Calculated properties

We ran optB86b-vdW+U on trigonal Ta₂HfO₆ (space group #164) (on the lattice of HfZr2O6) and found that its calculated bandgap is 0.00 eV. When rhombohedral PtSr₄O₆ (space group #167) is calculated with HSE06@PBE, the calculated bandgap is 3.96 eV. When trigonal ZnSnSSe (space group #156) is calculated with r2SCAN meta-GGA, the calculated bandgap is 0.82 eV. When monoclinic Pd₇IrGe₂Si₆ (space group #6) is calculated with DFT (PBEsol), the calculated bandgap is 0.00 eV. We ran TASK on tetragonal SnAl₂SrO₆ (space group #121) (at 6 GPa) and found that its calculated bandgap is 2.06 eV. When tetragonal ordered Cd₀.₅Zn₀.₅O (space group #123) (at 1 GPa) is calculated with optB88-vdW, the calculated bandgap is 0.00 eV. We ran PBE0@PBE on AgCl (space group F-43m) and found that its calculated bandgap is 3.49 eV. Measurements on AgCl (Fm-3m) find a band gap of 3.2 eV (298 K). We ran HSE06@PBE on rock-salt ZnO (space group Fm-3m) and found that its calculated bandgap is 2.44 eV. Experimentally, ZnO (P63mc) has a band gap of 3.37 eV (300 K). We ran HSE06@PBE on cotunnite hafnium oxide (space group #62) and found that its calculated bandgap is 5.18 eV. Experiment gives HfO2 (phase not stated) a band gap of 6.0 eV (gate oxide). We ran HSE06@PBE on Cs2Ga2Br3Cl3 (space group Fmm2) and found that its calculated bandgap is 1.50 eV. When orthorhombic Cu₂CsCl₃ (space group #63) (on the lattice of CsCu2Br3) is calculated with revPBE+D3(BJ), the calculated bandgap is 1.95 eV. When In2AlN2As (space group Pm) (+1.6% biaxial strain in the (010) plane) is calculated with r2SCAN meta-GGA, the calculated bandgap is 0.00 eV. When orthorhombic GeTeO₄ (space group #65) (on the lattice of SnTeO4) is calculated with GW (G0W0 from PBE), the calculated bandgap is 0.68 eV. We ran HSEsol on orthorhombic GaIn₂As₃ (space group #44) (on the lattice of In2GaP3) and found that its calculated bandgap is 0.95 eV. We ran DFT-LDA on h-boron nitride (space group #194) (+1.5% biaxial strain in the (0001) plane) and found that its calculated bandgap is 3.23 eV. When unstrained BN (hexagonal, P63/mmc) is measured, the band gap is 6.4 eV (approximate). We ran PBEsol0 on zinc-blende SiGe (space group F-43m) and found that its calculated bandgap is 1.71 eV. Experiment gives Si0.5Ge0.5 (alloy, amorphous) an optical gap of 1.43 eV (film, hydrogenated a-Si,Ge:H, about 50 at.% Ge, magnetron sputtered, Tauc plot). When trigonal ordered WS₁.₂₅Te₀.₇₅ (space group #156) (+2% uniaxial strain along [1-100], other dimensions held) is calculated with vdW-DF-cx, the calculated bandgap is 0.00 eV. We ran PW91 on rhombohedral Cr₃VSi₄ (space group #146) (+2.4% biaxial strain in the (0001) plane, other dimensions held) and found that its calculated bandgap is 0.00 eV. When trigonal In₂BP₃ (space group #156) is calculated with r2SCAN meta-GGA (remark: doubtful: the gap is so narrow that the bands may be crossed or inverted), the calculated bandgap is 0.11 eV. When a sheet of SnCdSe2 (+3% uniaxial strain along a shortest lattice vector, other dimensions held) is calculated with r2SCAN meta-GGA, the calculated bandgap is 1.48 eV. When monoclinic Hf₂N₂O (space group #15) is calculated with HSE06@PBE, the calculated bandgap is 3.37 eV. When tetragonal Hf₅SiN₈ (space group #82) is calculated with PBE0@PBE, the calculated bandgap is 3.37 eV. We ran HSE06@PBE on Cs2SnCl6 (space group Fm-3m) and found that its calculated bandgap is 3.89 eV. In experiments on Cs2SnCl6 (Fm-3m), the optical gap is 3.97 eV (cubic vacancy-ordered double perovskite, powder, UV-visible reflectance/absorption). When monoclinic ordered Hf₀.₄Ti₀.₆N (space group #12) (+2% biaxial strain in the (001) plane) is calculated with DFT (PBEsol), the calculated bandgap is 0.00 eV.